| formula | symmetry | case | theory | remark | result | observed |
|---|---|---|---|---|---|---|
| ordered Cs1.5K0.5PO3F | Pmn21, orthorhombic | - | PBEsol | doubtful | hole effective mass (harmonic mean over directions) 5.623 m_e | - |
| ordered Sn0.5Si0.5O2 | Cmmm, orthorhombic | Bi atom occupying a Sn lattice site, under +2% of biaxial strain in the (001) plane ({001} on the underlying tetragonal axes), 1 in 4 | LDA | doubtful | cell spin magnetic moment 0.245 μB; largest local magnetic moment (spin contribution) 0.051 μB | - |
| ordered Hf0.5Zr0.5Si | Pmc21, orthorhombic | - | PBE | - | a 3.796 angstrom; length of lattice vector b 5.285 angstrom; c lattice constant 6.960 angstrom; ρ 7.751 g/cm^3; average nearest-neighbour interatomic distance 2.601 angstrom; minimum atomic pair distance r_min 2.473 angstrom | - |
| S4SnTi | Imma, orthorhombic | (110)-oriented surface, 7.6 Å film | PBEsol | - | electron affinity (EA) 5.73 eV | - |
| ordered Ga0.75Al0.25P0.75As0.25 | R3m, rhombohedral | neutral Ga vacancy (site 3 of 3), 32-atom cell, from the pure elements | PET-OMat-S (machine-learned potential) | - | formation enthalpy 4.07 eV | - |
| ReSTe | R3m, rhombohedral | - | PBE | doubtful: it includes the strain energy of another functional's geometry | formation energy from the elements 0.02 eV atom⁻¹ | - |
| zinc-blende SiGe | F-43m | - | r²SCAN | - | Hill-averaged shear modulus G_H 63.85 GPa; Hill Young's modulus E_H 152.9 GPa; ΔE_mix vs. Fd-3m Ge and Fd-3m Si 13.78 meV/atom; Poisson's ratio from the Hill-averaged bulk and shear moduli 0.198; longitudinal sound speed in the polycrystalline material 6.572 km s⁻¹; v_t (polycrystal) 4.034 km s⁻¹ | - |
| WC-type NNb | - | (11-20)-oriented surface, 10.4 Å film | vdW-DF | doubtful: it includes the strain energy of another functional's geometry | E_surf 2.92 J m-2 | - |
| rock-salt TiN | Fm-3m | P substituting for N, 1 in 16 | PBE | - | a 4.304 angstrom; mean dopant–neighbour distance over the 6 closest atoms 2.304 angstrom; relative variation of the volume per atom 3.935 % | - |
| CaCu2Pt3 | Cmmm | - | PET-OMAD-S (machine-learned potential) | - | B_0 145 GPa | - |
| Ba2ZnMoO6 | Fm-3m | (110) surface, 5.8 Å film | r²SCAN | doubtful: it includes the strain energy of another functional's geometry | E_surf 0.85 J m-2 | - |
| AsGaInN | R3m, rhombohedral | (11-20)-oriented surface, 7.6 Å film | LDA | - | electron affinity (EA) 4.65 eV | - |
| cubic O3SrTi | Pm-3m, cubic | vanadium atom occupying a Ti lattice site, 25% V | revPBE | - | cell spin magnetic moment 1 μB; largest local magnetic moment (spin contribution) 0.613 μB | - |
| scheelite LaNbO4 | - | (001)-oriented surface, 8.8 Å film | PET-MAD-S 1.6 (machine-learned potential) | - | E_surf 0.81 J m-2 | - |
| PbSbAsO6 | P312 | - | PBEsol | - | hole effective mass (harmonic mean over directions) 0.665 m_e | - |
| WMoN2 | P3m1 | - | PBE | doubtful: it includes the strain energy of another functional's geometry | formation energy from the elements -0.30 eV atom⁻¹ | - |
| Al3AsNP | Imm2, orthorhombic | (010)-oriented surface, 7.4 Å film | LAK | - | electron affinity (EA) 3.72 eV | - |
| Fe3Mn2 | Fmmm, orthorhombic | (010)-oriented surface, 7.8 Å film | optB88-vdW | - | DOS within ~0.2 eV of E_F 1.371 states/eV per atom; spin polarization around the Fermi energy 26.26 %; largest local magnetic moment (spin contribution) 2.505 μB | - |
| LaNi2B2C | I4/mmm | neutral C vacancy, 30-atom cell | PBEsol | - | average outward displacement of the defect's nearest neighbors 0.263 angstrom; max. displacement of host atoms 0.263 angstrom | - |
| LaCu2Ge2 | I4/mmm | (100) surface, 8.5 Å film | PBE | - | DOS within ~0.2 eV of E_F 0.526 states/eV per atom | - |
| B20 MnSi | - | (001)-oriented surface, 4.5 Å film | LDA | - | electron work function 4.44 eV | - |
| IrO2 | P42/mnm | Br substituting for O, 1 in 16 | PBE | - | a 4.636 angstrom; c lattice constant 3.224 angstrom; mean dopant–neighbour distance over the 3 closest atoms 2.306 angstrom; relative variation of the volume per atom 5.317 % | - |
| ScTaB4 | Pmmm | neutral Sc vacancy, 24-atom cell, from the pure elements | PET-MAD-S 1.6 (machine-learned potential) | - | formation enthalpy 3.69 eV | - |
| CoO3Sn | R32, rhombohedral | - | PBEsol | - | formation energy from the elements -1.25 eV atom⁻¹ | - |
| IrNiSi2 | Pmn21, orthorhombic | - | r²SCAN | - | DOS within ~0.4 eV of E_F 0.183 states/eV per atom | - |
| Co2Cu | P2/m, monoclinic | (001)-oriented surface, 6.1 Å film | PBE | - | net magnetic moment μ 1.15 μB/atom | - |
| Pb5Se3Te2 | C2/m | (100) surface, 12.7 Å film | LDA | - | electron affinity (EA) 4.19 eV | - |
| sulvanite-type Cu3Se4V | - | neutral vanadium vacancy, 32-atom cell | r²SCAN | - | cell spin magnetic moment 1.082 μB; largest local magnetic moment (spin contribution) 0.129 μB | - |
| B11 CuTi | - | (001)-oriented surface, 5.8 Å film | PBEsol | - | density of states at the Fermi energy 2.626 states/eV per atom | - |
| ordered Al0.75Ga0.25N | P63mc, hexagonal | - | PBE+D3(BJ) | - | calculated band gap E_g 3.47 eV | Al0.75Ga0.25N (alloy, wurtzite, P63mc): band gap 5.25 eV (film, 300 K, deep-UV photoluminescence) |
| HfZr2N3 | P-3m1 | (10-10) surface, 8.3 Å film | PBEsol | - | electron work function 3.82 eV | - |
| CaNa3Se4Y | P-43m, cubic | Ti atom occupying an Y lattice site, 1 in 4 | PBE | - | cell spin magnetic moment 1 μB; largest local magnetic moment (spin contribution) 0.780 μB | - |